{"formula": "NiO", "sg": "Fm-3m", "xc": "r2SCAN0", "volume [A^3/atom]": 9.0, "experimental value": "volume 9.12 Å³/atom (diffraction)"}
{"formula": "CeRhIn5", "sg": "P4/mmm", "xc": "r2SCAN+rVV10", "volume [A^3/atom]": 23.2}
{"formula": "vanadium(III) oxychloride", "sg": "Pmmn, no. 59", "xc": "HSE06+D3", "volume [A^3/atom]": 15.9, "experimental value": "volume 16.44 Å³/atom (diffraction)"}
{"formula": "spinel CuV2S4", "xc": "BEEF-vdW", "volume [A^3/atom]": 17.6}
{"formula": "potassium chromate", "sg": "Pnma, no. 62", "xc": "B3LYP", "volume [A^3/atom]": 17.8, "experimental value": "volume 16.84 Å³/atom (diffraction)"}
{"formula": "antifluorite rubidium sulfide", "xc": "DFT-r2SCAN", "volume [A^3/atom]": 39.1, "experimental value": "volume 37.31 Å³/atom (diffraction)"}
{"formula": "MnPS3", "sg": "C2/m", "xc": "revPBE", "remark": "it relaxed far from the starting structure", "volume [A^3/atom]": 29.4}
{"formula": "fcc Ca", "sg": "Fm-3m", "xc": "LAK", "volume [A^3/atom]": 43.1, "experimental value": "volume 43.63 Å³/atom (299 K, diffraction)"}
{"formula": "europium", "sg": "Im-3m, no. 229", "xc": "rev-vdW-DF2", "volume [A^3/atom]": 39.1}
{"formula": "SmScO3", "sg": "Pnma", "xc": "PBE0", "volume [A^3/atom]": 12.6, "experimental value": "volume 12.70 Å³/atom (diffraction)"}
{"formula": "Sr2Si5N8", "sg": "Pmn21", "xc": "PBE+D3", "volume [A^3/atom]": 12.1}
{"formula": "B1 strontium sulfide", "xc": "DFT-HSE06", "volume [A^3/atom]": 27.4, "experimental value": "volume 27.26 Å³/atom (diffraction)"}